DFT results

Compound & Symmetry & Case & Method & Result & measured \\
\hline
Tm2O2Se & P-3m1 & - & PBEsol+SOC & electronic density of states near the Fermi level (within about 0.2 eV) 2.872 states/eV per atom; largest atomic spin magnetic moment 1.535 μB; magnitude of the largest atomic orbital magnetic moment 2.560 μB & - \\
barium copper oxide (BaCu2O3) & Cmmm & (001) in-plane biaxial strain of -1% & vdW-DF-C09 & electronic density of states near the Fermi level (within about 0.2 eV) 0.293 states/eV per atom & - \\
MoSi4C5 & R3m & - & r²SCAN & electronic density of states near the Fermi level (within about 0.2 eV) 0.130 states/eV per atom & - \\
uranium germanide (UGe2) & Cmmm & (100) in-plane biaxial strain of +4.5% & r²SCAN & electronic density of states near the Fermi level (within about 0.2 eV) 0.891 states/eV per atom; degree of spin polarisation around EF 47.46 %; largest atomic spin magnetic moment 2.153 μB & unstrained UGe2 (Cmmm): ordered moment 1.42 μB (for U) \\
intermetallic Pt2CoAl3 & P4/mmm & - & HSE06 & electronic density of states near the Fermi level (within about 0.2 eV) 0.227 states/eV per atom & - \\
Co3Cu5 & P4/mmm & - & r²SCAN & electronic density of states near the Fermi level (within about 0.2 eV) 0.585 states/eV per atom; degree of spin polarisation around EF -53.16 %; second-order elastic constant C11 340.0 GPa; second-order elastic constant C12 52.18 GPa; second-order elastic constant C13 138.0 GPa; second-order elastic constant C33 227.3 GPa & - \\
HfNb3C3Si & R3m & - & HSE06 & electronic density of states near the Fermi level (within about 0.2 eV) 0.360 states/eV per atom & - \\
intermetallic Sc3CoPt2 & P4/mmm & - & r2SCAN+SOC & electronic density of states near the Fermi level (within about 0.2 eV) 0.418 states/eV per atom; largest atomic spin magnetic moment 1.401 μB; magnitude of the largest atomic orbital magnetic moment 0.043 μB & - \\
potassium ruthenium fluoride (K2RuF6) & P-3m1 & - & GGA-PBEsol & electronic density of states near the Fermi level (within about 0.2 eV) 0.823 states/eV per atom; degree of spin polarisation around EF -100 %; modulus of rigidity (Hill average) 10.83 GPa; Young's modulus E in the Hill approximation 28.80 GPa; second-order elastic constant C11 52.15 GPa; second-order elastic constant C12 23.07 GPa & - \\
Ag2Au6BiSb & C2 & - & HISS & electronic density of states near the Fermi level (within about 0.2 eV) 0.283 states/eV per atom & - \\
Pt5CuP & P4/mmm & -1.2% uniaxial strain along [100] & BEEF-vdW & electronic density of states near the Fermi level (within about 0.2 eV) 0.798 states/eV per atom; strain energy Es 0.808 meV per atom; stress along the uniaxial loading direction (positive for tension) -1.362 GPa & - \\
intermetallic Rh3NiAl6 & Amm2 & under an applied pressure of 8 GPa & vdW-DF-C09 & electronic density of states near the Fermi level (within about 0.2 eV) 0.429 states/eV per atom & - \\
tantalum nickel germanide (TaNi6Ge) & P4/mmm & - & r2SCAN-L & electronic density of states near the Fermi level (within about 0.2 eV) 0.539 states/eV per atom & - \\
scandium hafnium nickel silicide (ScHfNi4Si2) & Amm2 & - & LDA & electronic density of states near the Fermi level (within about 0.2 eV) 0.506 states/eV per atom & - \\
hafnium nickel silicide (HfNi2Si2) & I4/mmm & uniaxially strained by -1% along [110] & r²SCAN & electronic density of states near the Fermi level (within about 0.2 eV) 0.501 states/eV per atom; strain energy Es 0.932 meV per atom; stress along the uniaxial loading direction (positive for tension) -2.182 GPa & - \\
intermetallic ScZr2Au3Al3 & Amm2 & - & MVS & electronic density of states near the Fermi level (within about 0.2 eV) 0.364 states/eV per atom & - \\